First-principles data

Within HSE12s, VFeSb (P63/mmc) is found to have a DOS near E_F (about ±0.2 eV) of 0.371 states/eV per atom, a near-E_F spin polarization of -30.34 % and a largest local spin magnetic moment μ_spin of 2.692 Bohr magnetons.
Within DFT (r2SCAN), a sheet of HfZrS2Te2 is found to have a WF of 5.07 eV.
Al substituting for Si (site 4 of 4) in HfSi2C3 (P3m1) (6.25% Al) was studied in hybrid DFT (HSE06) (remark: doubtful), where its computed widest band gap in the vicinity of the Fermi level equals 1.539 eV, its cell spin magnetic moment equals 0.000 Bohr magnetons and its largest local spin magnetic moment μ_spin equals 0.000 Bohr magnetons.
Within LDA+U, C4 Cu1 N6 (P4₂/mnm) is found to have a largest local spin magnetic moment μ_spin of 0.723 Bohr magnetons. As measured, C4 Cu1 N6 (Pnnm) has an ordered moment of 1.05 μB (powder, for Cu).
Within DFT (r2SCAN), Cu replacing In (CuIn) in wolframite-type InNbO₄ (12.5% Cu substitution) is found to have a cell spin magnetic moment of 2 Bohr magnetons and a largest local spin magnetic moment μ_spin of 1.028 Bohr magnetons.
a (110)-oriented C1 N2 Zn1 surface (I-42d) (film 9.3 angstroms in thickness) was studied in DFT (PBEsol), where its E_vac − E_VBM equals 6.18 eV.
Within DFT (LDA), Hg1 Se4 Te1 Zn4 (Cm) is found to have a computed E_g of 0.00 eV.
Within DFT (r2SCAN), the (110) surface of HfZrRuCo (F-43m) (4.5 Å film) is found to have a WF of 3.92 eV.
An atomically thin sheet of Bi2 Pb2 S5 (P-3m1) (number of layers: 2) was studied in r²SCAN+rVV10, where its EA equals 5.21 eV.
Within BEEF-vdW, a slab cut parallel to the (010) plane of Co1 Ir1 (~8 Å thick ({0001} of the parent hexagonal lattice)) is found to have a WF of 5.47 eV.
P replacing O (PO) in Ba2 Ge2 O1 Y2 (I4/mmm) (1-in-5 replacement) was studied in DFT (PBEsol), where its ΔE_sub equals 4.62 eV.
Pt replacing Ni (PtNi) in Ni1 Sc3 Zn2 (C2/m) (1-in-4 replacement) was studied in optB88-vdW, where its DOS near E_F (about ±0.4 eV) equals 0.754 states/eV per atom.
Ir5 Mg1 W4 (P4/mmm) was studied in DFT (PBEsol), where its formation energy per atom equals -0.30 eV/atom.
A slab cut parallel to the (100) plane of Ba1 Co1 Ni1 P2 (approximately 8 Å thick, with Sr on the outermost Ba sites) was studied in DFT (r2SCAN), where its WF equals 3.90 eV.
Within DFT (PBEsol), As1 P1 Ru2 Y1 (Fmm2) is found to have a DOS near E_F (about ±0.4 eV) of 0.390 states/eV per atom.
a (010)-oriented Ag1 Au1 K2 O4 surface (Amm2) (film 8.6 angstroms in thickness) was studied in DFT (LDA) (remark: doubtful: it includes the strain energy of another functional's geometry), where its surface energy per unit area equals 0.30 J/m^2.